YZrGe(100) slab (space group P4/nmm), d$_{slab}$ = 12.4 Å by vdW-DF-cx -> vacuum work function 2.81 eV
MnCu2Al Heusler alloy (space group Fm-3m), (110) surface, 4.1 Å film by GGA-PBEsol -> mean nearest-neighbour (NN) spacing 2.502 angstrom, film thickness (nucleus to nucleus) 2.203 angstrom, smallest interatomic separation 2.493 angstrom
Ti$_{3}$Sb(101) slab (space group I4/mcm), d$_{slab}$ = 9.3 Å by r2SCAN+SOC -> vacuum work function 3.65 eV
orthorhombic magnesium germanium nitride, $\mathrm{Cd_{Ge}}$ defect, substitution level 1/8 by r²SCAN -> lattice parameter a 5.585 angstrom, unit-cell parameter b 6.659 angstrom, c-axis length 5.208 angstrom, average of the 4 shortest interatomic distances from the doping site 2.172 angstrom, lattice volume change on a per-atom basis 3.162 %
Co$_{2}$Cu$_{2}$Ni (space group C2/m) by PET-OMat-S (machine-learned potential) -> modulus of rigidity (Hill average) 71.12 GPa, E$_{Hill}$ 187.6 GPa, highest phonon frequency at q = 0 for the cell used in the calculation 265.6 cm⁻¹, energy of mixing ΔE$_{mix}$ (reference states: Co$_{4}$Ni and Cu$_{4}$Ni, both in space group I4/m) 98.45 meV/atom, Voigt-Reuss-Hill Poisson ratio ν$_{VRH}$ 0.319, v$_{L}$ (polycrystal) 5.449 km s⁻¹
ordered Hf$_{0.25}$Zr$_{0.75}$Se$_{2}$ (space group R-3m) by r2SCAN+D3(BJ) -> enthalpy of formation -1.57 eV atom⁻¹
cubic perovskite potassium metatantalate, $\mathrm{Cs_{K}}$ defect, substitution level 1/8 by GGA-PBEsol (remark: doubtful) -> energy of substitution 1.29 eV
HfZrSn(10-10) slab (space group P-62m), d$_{slab}$ = 20.0 Å by DFT-LDA -> vacuum work function 4.06 eV
Y$_{3}$PdZn$_{3}$Si$_{2}$(10-10) slab (space group P-62m), d$_{slab}$ = 5.9 Å by r²SCAN -> DOS near E$_{F}$ (about ±0.2 eV) 0.528 states/eV per atom
LiTlSe$_{2}$(110) slab (space group I-42d), d$_{slab}$ = 4.2 Å by DFT-LDA (remark: doubtful: it includes the strain energy of another functional's geometry) -> surface energy σ 0.40 J/m2
ScZrTe (space group P4/nmm), W substituting for Sc, 1 in 8 by r²SCAN -> DOS near E$_{F}$ (about ±0.4 eV) 0.680 states/eV per atom
SrBiSe$_{2}$F, $\mathrm{Ge_{Bi}}$ defect in a sheet, substitution level 1/4 by HSE (remark: doubtful) -> vacuum work function 5.27 eV
CaGeO$_{3}$ (calcium metagermanate) (space group R-3), (11-20)-oriented surface, d$_{slab}$ = 5.2 Å by DFT-LDA -> ionization potential 6.11 eV
hexagonal digallium trisulfide, $\mathrm{Te_{S}}$ defect (site 3 of 3), substitution level 1/18 by r2SCAN+D4 -> theoretical width of the largest electronic gap close to E$_{F}$ 1.729 eV, theoretical gap between the highest occupied and lowest unoccupied levels 1.729 eV [measured: undoped Ga2S3 (Cc): band gap 3.4 eV]
Ta$_{2}$WCu(110) slab (space group P4/mmm), d$_{slab}$ = 11.5 Å by HSE -> theoretical E$_{g}$ 0.00 eV
CaPd2Ag4 (space group I4/mmm) by r²SCAN -> DOS near E$_{F}$ (about ±0.4 eV) 0.310 states/eV per atom
BaAgZn$_{2}$ (space group R-3m), $\mathrm{N_{i}}$ (q = 0) defect, 32-atom cell, chemical potentials of the pure elements by MACE-MPA-0 (machine-learned potential) -> energy of formation -0.09 eV
L21 ScNi$_{2}$Al(110) slab, d$_{slab}$ = 8.5 Å by r²SCAN -> vacuum work function 3.91 eV
3R delafossite YCuO$_{2}$, $\mathrm{W_{Cu}}$ defect, substitution level 1/13 by DD-RSH-CAM (remark: doubtful) -> theoretical width of the largest electronic gap close to E$_{F}$ 2.541 eV [measured: undoped YCuO2 (phase not stated): optical gap 3.5 eV]
Au$_{6}$Ag$_{2}$Ge(010) slab (space group Cmmm), d$_{slab}$ = 14.1 Å by r²SCAN -> DOS near E$_{F}$ (about ±0.2 eV) 0.342 states/eV per atom
TaNbN(001) slab (space group P2$_{1}$/m), d$_{slab}$ = 10.8 Å by HSE (remark: doubtful: it includes the strain energy of another functional's geometry) -> surface energy σ 3.20 J/m2
In2SnS5 (space group P1), Se substituting for S (site 2 of 5), 1 in 20 by r²SCAN -> energy of substitution 0.07 eV
BiInS3 (space group Pnma), (001) surface, 19.5 Å film by HSE -> theoretical E$_{g}$ 2.46 eV [measured: BiInS3 (Pnma): band gap 1.3 eV (film, 500 nm, optical absorption)]
IrI₃ (space group C2/m, monoclinic) by r2SCAN+rVV10 -> volume per atom 32.8 Å3/atom
LiFeCl$_{4}$ (space group I-4) by PET-OMat-S (machine-learned potential) (remark: doubtful: it relaxed to a cell whose proportions differ from the given one's by over 8%) -> modulus of rigidity (Hill average) 3.13 GPa, E$_{Hill}$ 7.35 GPa, C$_{11}$ 7.43 GPa, C$_{12}$ -0.46 GPa, C$_{13}$ 3.42 GPa, C$_{33}$ 8.69 GPa
Ge$_{11}$Si (space group R3) by HSE -> theoretical width of the largest electronic gap close to E$_{F}$ 0.487 eV, theoretical gap between the highest occupied and lowest unoccupied levels 0.487 eV
Ti4ZnN3 (space group P63/mmc), C substituting for N (site 2 of 2), 16.7% C by r²SCAN -> DOS near E$_{F}$ (about ±0.4 eV) 0.475 states/eV per atom
ordered Hf$_{0.6}$Zr$_{0.4}$S$_{0.8}$Se$_{1.2}$ (space group Cm), 2D sheet, number of layers: 1 by HSE06+D3 -> cleaving energy 0.24 J/m2
SrPb3Te4 (space group Cmmm) by r2SCAN+SOC -> theoretical width of the largest electronic gap close to E$_{F}$ 0.316 eV, theoretical gap between the highest occupied and lowest unoccupied levels 0.316 eV
Ta3W3Mo2 (space group Immm) by GGA-PBEsol -> Debye temperature derived from elastic moduli 349.0 K
alpha-tellurium(IV) oxide, $\mathrm{Mo_{Te}}$ defect, 25% Mo doping by GGA-PBEsol -> net magnetic moment of the simulation cell (spin only) 2 μB
V$_{5}$Pd$_{7}$ (space group C2/m) by HSE -> DOS near E$_{F}$ (about ±0.4 eV) 0.686 states/eV per atom